Computed values

RhLiRb$_{2}$Br$_{6}$ [No. 164]; SevenNet-0+D3(BJ) (machine-learned potential) (remark: without LO-TO splitting); highest-frequency Γ mode without LO–TO splitting: 227 cm-1
Hf$_{2}$CS [No. 166]; PET-MAD-S 1.6 (machine-learned potential); G$_{Hill}$: 116.6 GPa; isotropic Young's modulus in the Voigt–Reuss–Hill (VRH) scheme: 283.8 GPa; elastic constant C$_{11}$: 331.3 GPa; elastic constant C$_{12}$: 82.56 GPa; elastic constant C$_{13}$: 91.96 GPa; elastic constant C$_{33}$: 307.8 GPa
Ag$_{2}$Ba$_{2}$S$_{2}$Se [No. 12]; r²SCAN+D3(BJ) (remark: doubtful: it includes the strain energy of another functional's geometry); ΔE$_{f}$: -1.42 eV per atom
PtRh$_{2}$W$_{3}$ [No. 156]; GGA-PBEsol (remark: without LO-TO splitting); highest-frequency Γ mode without LO–TO splitting: 228 cm-1
Bi$_{2}$ScSbS$_{6}$ [No. 1], +1.2% uniaxial deformation along [001]; HSE; calculated band-gap energy: 2.41 eV
SnAl$_{4}$ [No. 87]; HSE (remark: without LO-TO splitting); highest-frequency Γ mode without LO–TO splitting: 261 cm-1
AlCuNiNb [No. 216]; mBEEF; mean atomic volume: 13.3 Å3/atom
Cd$_{3}$Pt [No. 12]; MACE-MPA-0 (machine-learned potential); ΔE$_{f}$: -0.16 eV per atom
α-arsenic telluride, -4.5% uniaxial deformation along [001]; LDA (remark: without LO-TO splitting); highest-frequency Γ mode without LO–TO splitting: 194 cm-1; vs expt.: unstrained As2Te3 (alpha, monoclinic, C2/m): highest zone-centre phonon = 200 cm⁻¹ (powder, 300 K, Raman spectroscopy)
Cu$_{4}$PtSr [No. 187]; PET-OMAD-S (machine-learned potential); G$_{Hill}$: 43.95 GPa; isotropic Young's modulus in the Voigt–Reuss–Hill (VRH) scheme: 115.8 GPa; elastic constant C$_{11}$: 146.3 GPa; elastic constant C$_{12}$: 74.27 GPa; elastic constant C$_{13}$: 79.54 GPa; elastic constant C$_{33}$: 205.7 GPa
AgCu$_{3}$Si$_{2}$Se$_{6}$ [No. 1]; HSE; calculated band-gap energy: 1.65 eV
L12-ordered PtFe$_{3}$, -3% (111) biaxial strain; HSE; mean atomic volume: 13.2 Å3/atom; vs expt.: unstrained PtFe3 (Pm-3m): volume = 12.97 Å³/atom (diffraction)
BeCs$_{4}$As$_{2}$ [No. 166]; r²SCAN; ΔE$_{f}$: -0.56 eV per atom
NaKRbCsS$_{2}$ [No. 25]; GGA-PBEsol; total (electronic + ionic) dielectric constant: 11.6
KTlRb$_{2}$H$_{4}$ [No. 65]; revPBE0; bulk modulus B$_{0}$: 12 GPa
AlInTe$_{3}$ [No. 155]; r²SCAN; mean atomic volume: 29.9 Å3/atom
baddeleyite-type hafnium oxide, at 4 GPa; PET-OMAD-S (machine-learned potential); mean atomic volume: 11.0 Å3/atom; vs expt.: HfO2 (P21/c) at ambient pressure: volume = 11.53 Å³/atom (diffraction)
As4S3O [P1], -3% biaxial strain in the (001) plane; HSE06+D3(BJ); calculated band-gap energy: 1.22 eV
SnCaAs$_{2}$ [No. 122]; PET-OMat-S (machine-learned potential) (remark: without LO-TO splitting); highest-frequency Γ mode without LO–TO splitting: 223 cm-1
Pb$_{3}$BaO$_{4}$ [No. 107], +0.75% uniaxial deformation along [100]; GGA-PBEsol; total energy per atom referenced to zero strain: 0.285 meV/atom; uniaxial stress (tension positive): 0.600 GPa
Zn$_{2}$SrBaSiGe [No. 156]; PET-MAD-S 1.6 (machine-learned potential); lowest zone-center optical phonon frequency (negative if imaginary): 75.91 cm-1
AlIn$_{4}$CuS$_{8}$ [No. 111], lattice fixed to that of CuIn$_{4}$AlSe$_{8}$; HSE; calculated band-gap energy: 1.40 eV
AgZnInTe2Se [P1]; HISS; mean atomic volume: 29.9 Å3/atom
RhPtAl2 [Pmmm]; r²SCAN; DOS near E$_{F}$ (about ±0.2 eV): 0.264 states/eV per atom; mean Fermi speed: 8.194 10⁵ m/s; Drude plasma energy ħω_p averaged over directions: 6.686 eV; direction-averaged ρλ: 11.04 10⁻¹⁶ Ω m²
Pt6CdAg3 [Pm], +0.75% biaxial strain in the (010) plane; r²SCAN; cell length a: 4.868 angstrom; b-axis length: 2.793 angstrom; lattice parameter c: 11.98 angstrom; ρ: 16.52 g/cm³; average nearest-neighbour interatomic distance: 2.793 angstrom; shortest Cd–X distance (X in the first shell): 2.793 angstrom
SnHfGe$_{2}$O$_{8}$ [No. 35]; mBEEF (remark: doubtful: it includes the strain energy of another functional's geometry); ΔE$_{f}$: -2.28 eV per atom
In$_{6}$NP$_{4}$As [No. 146], +2% (0001) biaxial strain; r²SCAN0 (remark: doubtful); calculated band-gap energy: 1.13 eV
Rh$_{3}$W [No. 139], at 5 GPa; HSE; DOS near E$_{F}$ (about ±0.2 eV): 0.783 states/eV per atom; mean Fermi speed: 3.776 10⁵ m/s
Cu$_{2}$ZnAu$_{3}$Ni$_{6}$ [No. 12]; PET-OMat-S (machine-learned potential); transverse elastic wave velocity in the polycrystal: 2.131 km s⁻¹; elastic-constant Debye temperature T$_{D}$: 304.0 K
B$_{2}$SiGe$_{3}$P$_{2}$ [No. 5]; r²SCAN; mean atomic volume: 16.4 Å3/atom
SrGa2O4 [C2]; GGA-PBEsol (remark: without LO-TO splitting); highest-frequency Γ mode without LO–TO splitting: 753 cm-1
C38-type manganese aluminum germanide, +1% uniaxial deformation along [001]; r²SCAN+rVV10; mean atomic volume: 14.8 Å3/atom; vs expt.: unstrained MnAlGe (P4/nmm): volume = 15.15 Å³/atom (diffraction)